Simulation summary

| Formula | Space group | System | measured | Theory | Remark | Result |
|---|---|---|---|---|---|---|
| MoSe₄W | C2/m | free-standing 2D crystal, number of layers: 1 | bulk MoSe4W (alloy, P63/mmc): smallest direct gap 1.56 eV (optical absorption at room temperature) | PBE+D3(BJ) | - | computed smallest direct gap 1.525 eV |
| CoAuSi2 | Pmn21 | - | - | PBE | - | volume 14 Å³ per atom |
| HLi | Fm-3m | neutral Li-site vacancy (V_Li), calculated in a cell of 54 atoms | - | r2SCAN | doubtful | net spin moment of the cell 0.111 μB; largest spin moment on one atom 0.019 μB |
| GeSiW(1 0 0) slab | I4mm | film thickness 9.8 Å | - | PBEsol | - | mean distance to the nearest neighbour 2.591 Å; distance between the film's outermost nuclei 8.339 Å; shortest distance between two atoms 2.518 Å |
| eta carbide (CFe₂) | - | (0 0 1)-oriented surface, film thickness 7.0 Å | - | PBEsol | - | work function 4.6 eV |
| BaNi₂P₂(1 0 0) slab | I4/mmm | film thickness 4.0 Å | - | LDA | - | density of states within about 0.2 eV of the Fermi level 0.442 states/eV per atom |
| AlAs₆Ga₄In | P3m1 | - | - | HSE06 | - | computed band gap 1.1 eV |
| L10 CuNi(1 0 1) slab | - | film thickness 6.0 Å | - | PBE | - | work function 5.0 eV |
| tetragonal O₂Zr(1 0 0) slab | - | film thickness 9.0 Å | - | PBE | - | ionization potential 5.2 eV |
| FeNi4 | C2/m | (100) surface, 7.2 Å film | - | optB88-vdW | doubtful: it includes the strain energy of another functional's geometry | surface energy 2.7 J/m² |
| AsGaInSb(11-20) slab | P3m1 | film thickness 8.6 Å | - | AM05 | - | computed band gap 1.1 eV |
| AuNa₂Sn | F-43m | neutral O at an interstitial site (Oᵢ), supercell size: 32 atoms, reference: pure elements | - | SevenNet-0 (machine-learned potential) | - | formation energy -1.7 eV |
| fluorite-type Al₂Cu | Fm-3m | - | Al2Cu (I4/mcm): volume 14.96 Å³/atom (diffraction) | PET-OMat-S (machine-learned potential) | - | volume 16 Å³ per atom |
| AlCrMo(1 1 0) slab | I4mm | film thickness 6.5 Å | - | PBE | doubtful | work function 4.8 eV |
| AlBN₂ | - | film, in (11-20) orientation,, about 7 Å thick, with antimony in place of the outermost nitrogen | - | PBE+D3(BJ) | - | electron affinity 3.9 eV |
| Ge₃Si(11-20) slab | P3m1 | hydrogen-terminated film, 12.0 Å thick | - | r2SCAN | - | ionization potential 4.6 eV |